{"formula": "PtNiSi2", "sg": "Pmn21", "case": "+3% uniaxial strain along [010]", "xc": "r2SCAN", "density of states within about 0.2 eV of the Fermi level [states/eV per atom]": 0.270}
{"formula": "GeC2O6", "sg": "C222", "xc": "r2SCAN", "density [g/cm³]": 3.390, "mean distance to the nearest neighbour [Å]": 1.418, "lattice constant a [Å]": 4.440, "lattice constant b [Å]": 8.260, "lattice constant c [Å]": 5.146, "mean distance from the C site to its 4 nearest neighbours [Å]": 1.389}
{"formula": "cubic CaMnO3", "case": "P = 5 GPa", "xc": "r2SCAN", "volume [Å³/atom]": 10.1}
{"formula": "FeOCl-type ZrNBr", "case": "-0.8% (001) biaxial strain", "xc": "PBE+D3(BJ)", "mean electron mass [m_e]": 0.49}
{"formula": "ordered Sc0.5Al0.5N", "sg": "R-3m, no. 166", "case": "uniaxial strain ∥ [11-20]: +1%", "xc": "optB88-vdW", "remark": "doubtful", "mean electron mass [m_e]": 0.39}
{"formula": "YSc3AlN5", "sg": "Imm2, no. 44", "case": "+1.2% (010) biaxial strain", "xc": "r2SCAN", "energy relative to the unstrained cell [meV/atom]": 4.202, "mean in-plane stress, positive in tension [GPa]": 4.992}
{"formula": "SrPbTi2O6", "sg": "Pmm2, no. 25", "xc": "SevenNet-0 (machine-learned potential)", "energy of formation [eV/atom]": -2.77}
{"formula": "ZnB4In", "sg": "Pmmm, no. 47", "xc": "SevenNet-0 (machine-learned potential)", "remark": "doubtful: it relaxed to a cell whose proportions differ from the given one's by over 8%", "volume [Å³/atom]": 10.9}
{"formula": "AsNbS4", "sg": "P-6m2", "xc": "PBEsol", "density of states within about 0.2 eV of the Fermi level [states/eV per atom]": 0.664}
{"formula": "LiInBr4", "sg": "Cmmm, no. 65", "xc": "PBE+D3(BJ)", "hole mass (harmonic mean over directions) [m_e]": 1.180}
{"formula": "BaAg2ZrTe4", "sg": "Cmm2, no. 35", "case": "uniaxial strain ∥ [100]: +3%", "xc": "PBE", "energy relative to the unstrained cell [meV/atom]": 2.528, "uniaxial stress, positive in tension [GPa]": 0.754}
{"formula": "NaAgBr2", "sg": "P4/mmm", "case": "on the lattice of NaAgCl2", "xc": "GW (G0W0 from PBEsol)", "theoretical smallest direct gap [eV]": 4.603}
{"formula": "AlSb", "sg": "Pmmn, no. 59", "case": "-0.8% (100) biaxial strain", "xc": "r2SCAN", "volume [Å³/atom]": 23.4, "observed": "unstrained AlSb (F-43m): volume = 28.86 Å³/atom (diffraction)"}
{"formula": "ordered Sn1.5Ge1.5N4", "sg": "R3, no. 146", "case": "+1.6% (0001) biaxial strain", "xc": "PBE", "lattice constant a [Å]": 10.35, "lattice constant c [Å]": 6.262, "density [g/cm³]": 5.888, "mean distance to the nearest neighbour [Å]": 1.920, "shortest distance from N to its first shell of neighbours [Å]": 1.855, "longest distance from N to its first shell of neighbours [Å]": 2.079}
{"formula": "SnC3Si", "sg": "R3m", "xc": "PET-MAD-S 1.6 (machine-learned potential)", "volume [Å³/atom]": 11.8}
{"formula": "ordered Co2Sb0.75As0.25", "sg": "P4mm, no. 99", "case": "non-spin-polarized", "xc": "PBEsol", "energy relative to the ferromagnetic start [meV per Co atom]": 29.72}
{"formula": "ZrCu2Hg", "sg": "Fm-3m", "xc": "SCAN", "density of states within about 0.2 eV of the Fermi level [states/eV per atom]": 0.307, "mean Fermi velocity [10⁵ m/s]": 6.118}
{"formula": "ordered GaTe0.25Se0.75", "sg": "P3m1, no. 156", "xc": "GW (G0W0 from PBEsol)", "theoretical band gap [eV]": 1.14}
{"formula": "VS2", "case": "sheet", "xc": "HSEsol", "theoretical band gap [eV]": 1.22}
{"formula": "Ni", "sg": "Fm-3m", "xc": "PBEsol", "remark": "doubtful", "bulk modulus [GPa]": 228, "observed": "bulk modulus = 180 GPa (fcc)"}
{"formula": "EuCd2As2", "sg": "P-3m1, no. 164", "xc": "MACE-MPA-0 (machine-learned potential)", "volume [Å³/atom]": 25.5}
{"formula": "ordered Sn0.4Si0.6", "sg": "R-3m, no. 166", "xc": "PBEsol", "density of states within about 0.2 eV of the Fermi level [states/eV per atom]": 0.130}
{"formula": "ScNbO4", "sg": "P-4m2, no. 115", "case": "P = 10 GPa", "xc": "PBEsol", "volume [Å³/atom]": 9.9}
{"formula": "beta-Ge3N4", "sg": "P63/m", "case": "+1.5% biaxial strain in the (0001) plane, other dimensions held", "xc": "r2SCAN", "remark": "doubtful: it includes the strain energy of another functional's geometry", "energy relative to the unstrained cell [meV/atom]": 1.008}